Computed values

Al₅NPAs₃ [R3m]
functional: PET-MAD-S 1.6 (machine-learned potential)
remark: without LO-TO splitting
highest-frequency Γ mode without LO–TO splitting: 710 cm^-1

Hf3Ti3CoSeS [P-6]
functional: r2SCAN
average DOS within approximately ±0.2 eV of the Fermi level: 0.546 states/eV per atom
arithmetic mean of the Voigt and Reuss shear moduli: 85.44 GPa
VRH Young's modulus: 215.8 GPa
elastic tensor component C11: 249.6 GPa
elastic tensor component C12: 93.45 GPa
elastic tensor component C13: 107.2 GPa

HfIrSn [Pnma]
functional: PET-OMat-S (machine-learned potential)
remark: without LO-TO splitting
highest-frequency Γ mode without LO–TO splitting: 198 cm^-1

fluorite-type PtAl₂, [111] axis strained uniaxially by +1%
functional: LDA
cell volume per atom: 17 Å^3/atom
expt.: unstrained PtAl2 (Fm-3m): volume 17.20 Å³/atom (diffraction)